Stillinger-Weber (force field) run on ZnHgSe2 (Cm), -0.75% uniaxial strain along [11-20] finished: ΔE vs. the undeformed cell = 0.330 meV per atom, σ (uniaxial, tension positive) = -0.540 GPa
HSE06+D3 run on C6H8N2O2 (P21/c), at 2 GPa finished: calculated VBM–CBM gap = 3.10 eV
PBEsol run on K3SiCl7 (P4/mbm) finished: electron effective mass m* = 0.99 mₑ
PET-OMAD-S+D3(BJ) (machine-learned potential) run on Ga2B4As3Sb3 (P3m1) (remark: without LO-TO splitting) finished: highest-frequency Γ mode without LO–TO splitting = 657 cm^-1
rev-vdW-DF2 run on SeO2 (P1) finished: calculated minimum direct band gap = 3.362 eV
HSE06 run on SnLi4S4 (I-42m) finished: average volume per atom = 21.8 A^3/atom
PBEsol run on wurtzite BeO finished: average volume per atom = 6.9 A^3/atom; vs experiment: volume = 6.90 Å³/atom (diffraction)
PBEsol run on AgScCa2Te4 (P2/m) finished: G_Hill = 22.93 GPa, Hill-averaged Young's modulus = 59.64 GPa, Poisson's ratio νH in the Hill approximation = 0.300, vL (polycrystal) = 3.834 km s⁻¹, transverse elastic wave velocity in the polycrystal = 2.048 km s⁻¹, Debye temperature (elastic) = 223.7 K
MACE-MPA-0 (machine-learned potential) run on Ga2B3NP4 (R3m) (remark: doubtful: it relaxed to a cell whose proportions differ from the given one's by over 8%) finished: E_form = 0.02 eV atom⁻¹
LDA run on BaSCl (C2/m) finished: E_form = -2.28 eV atom⁻¹
EAM (force field) run on CoNi4Al5 (P3m1), at 2 GPa (remark: doubtful: it relaxed to a cell whose proportions differ from the given one's by over 8%) finished: average volume per atom = 13.3 A^3/atom
mBEEF run on Zn2YbP2 (P-3m1) finished: E_form = -0.82 eV atom⁻¹
mBEEF run on Ga2Fe2S5 (P63/mmc) (remark: doubtful: it includes the strain energy of another functional's geometry) finished: E_form = -0.58 eV atom⁻¹
r2SCAN run on Cd3BeS4 (I-42m), +2% uniaxial strain along [110], other dimensions held finished: reciprocal of the direction-averaged inverse hole effective mass = 0.443 mₑ, ΔE vs. the undeformed cell = 2.536 meV per atom, σ (uniaxial, tension positive) = 2.106 GPa
HSE06 run on HfCaN2 (Pmmn) finished: calculated minimum direct band gap = 2.826 eV
r²SCAN+SOC run on Ni2Ru4Lu5Y (I4/mmm), at 4.5 GPa finished: calculated VBM–CBM gap = 0.00 eV
PBEsol run on Rb2LaYTe4 (P2/m) finished: transverse elastic wave velocity in the polycrystal = 1.800 km s⁻¹, Debye temperature (elastic) = 177.5 K
MEAM (force field) run on Co2Fe3Mn (Pm) finished: lowest Γ-point phonon frequency excluding acoustic modes (imaginary reported as negative) = 40.22 cm^-1
HSE06+D3(BJ) run on AsP3 (R3m), -2.25% biaxial strain in the (0001) plane, other dimensions held finished: electronic density of states near the Fermi level (within about 0.2 eV) = 0.150 states/eV per atom, average electron speed at the Fermi level = 7.216 10⁵ m/s
PBEsol run on SnPb6O8 (Fm-3m) finished: vL (polycrystal) = 4.007 km s⁻¹, transverse elastic wave velocity in the polycrystal = 2.097 km s⁻¹, Debye temperature (elastic) = 267.6 K
rVV10 run on Br (Cmce) (remark: doubtful) finished: electron effective mass m* = 1.54 mₑ
SCAN+rVV10 run on PtNbHfS6 (P3m1), -1% uniaxial strain along [11-20] finished: optical reflectance for 589 nm light = 36.61 %, index of refraction at 589 nm = 3.784, extinction coefficient k at 589 nm = 0.996, index of refraction at 193 nm = 2.302, extinction coefficient k at 193 nm = 1.737
v2-sregTM run on Pt3CoLa2Ge4 (P-4m2), spins alternating (110) planes finished: magnetization M = 0.00 μ_B/atom
WC run on In5Te6 (C2/m) finished: electronic density of states near the Fermi level (within about 0.4 eV) = 0.319 states/eV per atom
PBE+U run on GaMnNd2O6 (P21/c) finished: average volume per atom = 12.3 A^3/atom
DD-r²SCANH run on SnAl2BaO6 (R-3) finished: calculated VBM–CBM gap = 6.89 eV
PET-OMat-S (machine-learned potential) run on La3Ir7Pd2 (R-3m) finished: G_Hill = 62.43 GPa, Hill-averaged Young's modulus = 167.2 GPa, elastic constant C11 = 267.4 GPa, elastic constant C12 = 145.2 GPa, elastic constant C13 = 109.1 GPa, elastic constant C33 = 293.2 GPa
rVV10 run on C14H16N2Se6 (P-1), at 4 GPa finished: electron effective mass m* = 1.56 mₑ
r2SCAN run on L12 GaFe3, -1% uniaxial strain along [110] finished: magnetization M = 1.81 μ_B/atom
LDA run on Cu2SrO3 (Cmmm), -3% uniaxial strain along [001] finished: electronic density of states near the Fermi level (within about 0.2 eV) = 0.307 states/eV per atom
HSE06+D3 run on C8H20Cu2I2N4S4 (P-1), +0.75% biaxial strain in the (010) plane finished: unit-cell parameter a = 7.484 Å, unit-cell edge length b = 8.017 Å, c-axis lattice parameter = 9.446 Å, mass density = 2.259 g/cm^3, avg. NN distance rNN = 1.286 Å, shortest N–neighbor distance in the first coordination shell = 1.007 Å; vs experiment: C8H20Cu2I2N4S4 (P-1): a = 7.429, b = 8.076, c = 9.614 Å (single crystal, 296 K, single-crystal X-ray diffraction, on the paper's own axes)
r²SCAN+rVV10 run on Ge2Sn2TeSSe2 (Cm), at 0.5 GPa finished: volumetric change = -2.118 %